First-principles data

Task: estimate the MACE-MPA-0 (machine-learned potential) result for rhombohedral Ti2PtAl3 (R-3m).
Answer: lowest optical phonon at the zone centre (negative if imaginary) 71.97 cm⁻¹

Q: What does HSE12s give for monoclinic W2AlInS8 (Cm)?
A: The onset of strong absorption (10 per μm) is 1.427 eV, the reflectance at 589 nm is 43.94 %, the refractive index at 589 nm is 4.064, the extinction coefficient at 589 nm is 1.831, the refractive index at 193 nm is 2.287 and the extinction coefficient at 193 nm is 1.527.

Q: What does LDA give for orthorhombic VTe3 (Cmcm) (2 GPa)?
A: The density of states within about 0.2 eV of the Fermi level is 0.496 states/eV per atom.

Q: What does r2SCAN+D3(BJ) give for monoclinic C7H5IO2 (P21)?
A: The lowest optical phonon at the zone centre (negative if imaginary) is 27.16 cm⁻¹.

Q: What does HSE06 give for rhombohedral MnZn3Te4 (R3m) (120° spin spiral)?
A: The net magnetic moment is 0.00 μB per atom.

Task: estimate the HSE06 result for orthorhombic Rb2MnBr4 (Fmmm).
Answer: net magnetic moment 0.00 μB per atom

In experiments on unstrained LaFeO3 (Pnma), the ordered moment is 3.77 μB (powder, for Fe, time-of-flight neutron diffraction).
Task: estimate the PBEsol result for orthorhombic LaFeO3 (Imma) ((001) plane strained biaxially by +0.8%).
Answer: density of states within about 0.2 eV of the Fermi level 0.542 states/eV per atom, spin polarisation near the Fermi level -63.63 % and largest spin moment on one atom 2.495 μB

Task: estimate the LAK result for tetragonal W2MnPtNi2 (P4mm) (remark: not the ground state).
Answer: density of states within about 0.2 eV of the Fermi level 0.552 states/eV per atom, spin polarisation near the Fermi level 0.55 % and largest spin moment on one atom 3.754 μB

In experiments on MoB2 (P6/mmm), the volume is 8.36 Å³/atom (diffraction).
Task: estimate the PBEsol result for α-MoB2.
Answer: volume 8.6 Å³ per atom

Task: estimate the SCAN result for trigonal PbSnSeTe (P3m1) (remark: doubtful: it includes the strain energy of another functional's geometry).
Answer: formation energy -0.24 eV per atom

Task: estimate the LDA result for CsCl-type CaHg (Pm-3m).
Answer: bulk modulus 49 GPa

Q: What does r²SCAN give for Sn4SSeTe2 (C2/m)?
A: The calculated band gap is 0.00 eV.

Task: estimate the r²SCAN result for NdRh6Ge4 (P-6m2) (at 4 GPa).
Answer: density of states within about 0.4 eV of the Fermi level 0.386 states/eV per atom

Task: estimate the HSE06 result for tetragonal K3In2Br5 (I4/mmm).
Answer: calculated smallest direct gap 2.436 eV

Task: estimate the MS2 result for tetragonal Ni2HfGe2 (I4/mmm) (remark: doubtful: it includes the strain energy of another functional's geometry).
Answer: formation energy -0.51 eV per atom

Task: estimate the PET-MAD-S 1.6 (machine-learned potential) result for monoclinic Y6Sb5S (C2/m).
Answer: formation energy -1.54 eV per atom

Task: estimate the r2SCAN0 result for trigonal Mg6SeS2Te3 (P31m) ((0001) plane strained biaxially by -0.5%).
Answer: calculated smallest direct gap 3.437 eV

Q: What does PBEsol give for L10 PtNi (P4/mmm)?
A: The volume is 12.8 Å³ per atom.

Task: estimate the SevenNet-l3i5 (machine-learned potential) result for rhombohedral Sr4HgPb2 (R-3m).
Answer: volume 38.7 Å³ per atom

Task: estimate the r²SCAN result for tetragonal W2FePt9 (P4/mmm).
Answer: volume 15.1 Å³ per atom

Task: estimate the PBEsol result for orthorhombic MnB4 (Pnnm) ([100] axis strained uniaxially by +0.75%).
Answer: net magnetic moment 0.10 μB per atom

Task: estimate the r2SCAN+D3(BJ) result for orthorhombic Zr4In2AlGa (Cmmm) ((001) plane strained biaxially by +2%, remaining dimensions unchanged).
Answer: density of states within about 0.4 eV of the Fermi level 0.616 states/eV per atom, energy relative to the unstrained cell 12.86 meV/atom and mean in-plane stress, positive in tension 4.803 GPa

Task: estimate the r²SCAN result for CuNi2AuIn2 (Cmmm) (-1.5% uniaxial strain along [001]).
Answer: density of states within about 0.2 eV of the Fermi level 0.565 states/eV per atom, energy relative to the unstrained cell 2.113 meV/atom and uniaxial stress, positive in tension -2.508 GPa

As measured, Te2I (Pnma) has a volume of 35.98 Å³/atom (diffraction).
Q: What does HSE06+D3 give for monoclinic Te2I (C2/m)?
A: The volume is 39.4 Å³ per atom.